{"compound": "CaMgTaN3", "space_group": "C2, monoclinic", "method": "r2SCAN", "formation energy [eV atom⁻¹]": -1.35}
{"compound": "SnBiSe3", "space_group": "P21/m, monoclinic", "method": "MS-B86bl", "remark": "doubtful: it includes the strain energy of another functional's geometry", "formation energy [eV atom⁻¹]": -0.26}
{"compound": "YGaGe", "space_group": "P2/c", "system": "2 + 2 superlattice", "method": "PET-OMAD-S (machine-learned potential)", "Hill-averaged shear modulus G_H [GPa]": 38.30, "Hill-averaged Young's modulus [GPa]": 97.30, "ν_H": 0.270, "longitudinal acoustic velocity (polycrystalline average) [km/s]": 4.479, "isotropic aggregate V_S [km/s]": 2.513, "Debye characteristic temperature from elastic data [K]": 301.3}
{"compound": "TiNiPt2Ga2", "space_group": "Amm2, orthorhombic", "method": "HSE12", "density of states within about 0.4 eV of the Fermi energy [states/eV per atom]": 0.444}
{"compound": "AuIn2", "space_group": "P63/mmc", "method": "r2SCAN", "computed band gap [eV]": 0.00, "experimental value": "AuIn2 (Fm-3m): band gap = 0 eV (a metal, no gap)"}
{"compound": "U2SOTe2", "space_group": "P-4m2, tetragonal", "system": "1/1 SL", "method": "PBEsol", "mass per unit volume [g cm⁻³]": 10.09, "mean distance to the closest neighbouring atom [angstrom]": 2.753, "unit cell dimension a [angstrom]": 4.132, "cell length c [angstrom]": 7.513, "avg. distance from O to its 4 NNs [angstrom]": 2.511, "avg. distance from S to its 4 NNs [angstrom]": 2.511}
{"compound": "PbGe5", "space_group": "P21/m, monoclinic", "method": "r2SCAN+SOC", "density of states within about 0.4 eV of the Fermi energy [states/eV per atom]": 0.074}
{"compound": "Cd4SSeTe2", "space_group": "I-4, tetragonal", "method": "HSE06", "mass per unit volume [g cm⁻³]": 5.458, "mean distance to the closest neighbouring atom [angstrom]": 2.650, "unit cell dimension a [angstrom]": 6.289, "cell length c [angstrom]": 12.55, "avg. distance from Cd to its 4 NNs [angstrom]": 2.726}
{"compound": "W2RuAg", "space_group": "P4/mmm, tetragonal", "method": "SCAN", "density of states within about 0.4 eV of the Fermi energy [states/eV per atom]": 0.551}
{"compound": "GeSeS", "space_group": "P-4m2, tetragonal", "system": "2/2 SL", "method": "r2SCAN+D3(BJ)", "reciprocal of the direction-averaged inverse hole effective mass [mₑ]": 0.752, "median optical excitation energy [eV]": 5.574}
{"compound": "body-centered tetragonal In", "method": "r2SCAN", "density of states within about 0.4 eV of the Fermi energy [states/eV per atom]": 0.454, "C11 [GPa]": 36.87, "C12 [GPa]": 45.71, "C13 [GPa]": 41.11, "C33 [GPa]": 39.12, "C44 [GPa]": 2.92, "experimental value": "C11 = 44.5 GPa (single crystal, 293 K), C12 = 39.5 GPa (single crystal, 293 K), C13 = 41.51 GPa (tetragonal, single crystal, 300 K, adiabatic), C33 = 44.4 GPa (single crystal, 293 K), C44 = 6.55 GPa (single crystal, 293 K)"}
{"compound": "HoOH", "space_group": "F-43m, cubic", "method": "HSE06", "total magnetic moment per atom [Bohr magnetons per atom]": 1.33}
{"compound": "Rb2SrCaAsP", "space_group": "Pmm2, orthorhombic", "system": "1/1 SL", "method": "r2SCAN", "volume per atom [Å3/atom]": 36.3}
{"compound": "TaP", "space_group": "I41md, tetragonal", "method": "SCAN", "computed band gap [eV]": 0.00, "experimental value": "band gap = 0 eV (metallic, no gap)"}
{"compound": "VCrB2", "space_group": "C2/m, monoclinic", "system": "2/2 SL", "method": "PET-OMat-S (machine-learned potential)", "formation energy [eV atom⁻¹]": -0.69}
{"compound": "MgP2", "space_group": "I4122, tetragonal", "method": "HSE06", "Hill-averaged shear modulus G_H [GPa]": 25.06, "Hill-averaged Young's modulus [GPa]": 64.38, "C11 [GPa]": 61.38, "C12 [GPa]": 44.18, "C13 [GPa]": 34.23, "C33 [GPa]": 106.6}